Simulation summary

Ir3ScB [Pm-3m], compare: mixture
functional: RPBE
volume in RPBE: 14.44 Å³ per atom
formation energy in RPBE: -0.642 eV per atom
experimental value: volume = 12.79 Å³/atom (diffraction)

CuMo3Te4 [P-1], compare: mixture
functional: RPBE
volume in RPBE: 24.50 Å³ per atom
formation energy in RPBE: -0.135 eV per atom

Al2PdMg6 [P-62m], compare: mixture
functional: RPBE
volume in RPBE: 20.44 Å³ per atom
formation energy in RPBE: -0.186 eV per atom

SnCs2GeBr6 [P2_1/m], compare: mixture
functional: RPBE
volume in RPBE: 51.57 Å³ per atom
formation energy in RPBE: -1.202 eV per atom